Simulation summary

formula	space group	system	method	remark	result	lab value
4H-silicon carbide	-	-	DFT-PBEsol	-	lowest optical phonon at the zone centre (negative if imaginary) 188.5 cm⁻¹; mean electronic relative permittivity 7.195	electronic permittivity 6.56 (4-layer polytype, in the basal plane, long-wavelength limit of Cauchy fit to measured indices)
Ge4SSeTe2	Pm, No. 6	-3% equibiaxial strain in (001), other strain components zero	DFT (r2SCAN)	doubtful: the gap is so narrow that the bands may be crossed or inverted	computed smallest direct gap 0.600 eV	-
trigonal K<sub>3</sub>NaCr<sub>2</sub>O<sub>8</sub>	-	ε_[0001] = +3%, uniaxial	DFT-PBEsol	-	lattice constant a 5.791 Å; lattice constant c 7.709 Å; density 2.761 g/cm³; mean distance to the nearest neighbour 1.930 Å; shortest distance from K to its first shell of neighbours 2.638 Å; longest distance from K to its first shell of neighbours 2.931 Å	unstrained K3NaCr2O8 (hexagonal, P-3m1): density 2.767 g/cm³; unstrained K3NaCr2O8 (P-3m1): a = 5.857, c = 7.521 Å (diffraction)
Ta<sub>2</sub>W<sub>3</sub>	#69	-	DFT-PBE	-	volume 17 Å³/atom	-